DFT results

Crystal & Space group & System & Theory & Remark & Result & experiment \\
\hline
Cu₂MnGeS₄ & Pmn2₁ & - & PBEsol & - & largest spin moment on one atom 4.012 μB & ordered moment 4.3 μB (for Mn, neutron diffraction) \\
MoBr4 & C2/m & - & HSE12s & - & largest spin moment on one atom 1.067 μB & - \\
CoC₁₄N₂H₁₈O₅ & Pm & - & PBEsol+SOC & - & largest spin moment on one atom 2.556 μB; largest orbital moment on one atom, in size 0.015 μB & - \\
Cu₂SO₅ & C2/m & - & SOGGA & doubtful: the moment doesn't fit the electron count, so bands are partly filled on this k-mesh & largest spin moment on one atom 0.468 μB & ordered moment 0.86 μB (monoclinic dolerophanite, for Cu, 1.5 K, neutron powder diffraction) \\
CdOsF₆ & R-3 & neutral Cd monovacancy, 32-atom cell & PBEsol & doubtful: differences from other cells or methods may come from unequal k-meshes, smearings or other settings & largest spin moment on one atom 1.365 μB & - \\
VTaO₄ & C2/m & - & MS0 & - & largest spin moment on one atom 1.827 μB & - \\
Mn₂GeI₆ & P-31m & - & r²SCAN+rVV10 & not the ground state & largest spin moment on one atom 4.630 μB & - \\
CrZnSF5 & P1 & - & r²SCAN+rVV10 & - & largest spin moment on one atom 2.532 μB & - \\
NaCrSi₂O₆ & C2/c & - & PBEsol & - & largest spin moment on one atom 2.487 μB & ordered moment 2.3 μB (for Cr) \\
Mg₂Co₃O₈ & C2/m & - & HSE06 & - & largest spin moment on one atom 0.967 μB & - \\
Ca₂MnO₄ & Pbam & (010) facet, 4.6 Å film & PBEsol+U & - & largest spin moment on one atom 3.215 μB & - \\
K4MnCl6 & Im-3m & - & r²SCAN+rVV10 & - & largest spin moment on one atom 4.567 μB & - \\
Sr₂FeTaO₆ & Fm-3m & N-on-O substitution, 1 in 24 & r²SCAN & not the ground state & largest spin moment on one atom 4.065 μB & - \\
Cs2UBr6 & Fm-3m & - & HSE06 & - & largest spin moment on one atom 1.949 μB & - \\
H₄FeO₂Br₂ & C2/m & - & SCAN+rVV10 & - & largest spin moment on one atom 3.632 μB & - \\
Co₂P₂O₇ & P2₁/c & - & r²SCAN & not the ground state & largest spin moment on one atom 2.655 μB & - \\
Sr₃Cr₂O₈ & R-3m & neutral O monovacancy (2-fold site), 26-atom cell & r²SCAN+rVV10 & doubtful: differences from other cells or methods may come from unequal k-meshes, smearings or other settings & largest spin moment on one atom 1.828 μB & - \\
Ac₂SiBr₂ & - & neutral Si on the Br site in a sheet, 35-atom cell & HSE06 & - & largest spin moment on one atom 0.072 μB & - \\
SrTeO₄ & C2/c & neutral Sr on the Te site, 24-atom cell & PBEsol & doubtful: two programs disagree under PBEsol & largest spin moment on one atom 0.610 μB & - \\
CoO & P6₃mc & (10-10) facet, 9.3 Å film & r²SCAN & not the ground state & largest spin moment on one atom 2.618 μB & - \\
Na₃CoO₂ & P4₂/mnm & (100) facet, 9.3 Å film & HISS & - & largest spin moment on one atom 1.864 μB & - \\
Fe₃Al & I4/mmm & (100) facet, 6.0 Å film & HISS & - & largest spin moment on one atom 3.110 μB & - \\
Mn₆FeGaN₂ & Fm-3m & - & HSE06 & - & largest spin moment on one atom 3.490 μB & - \\
CoSnF₆ & R-3 & - & PBEsol & - & largest spin moment on one atom 2.628 μB & - \\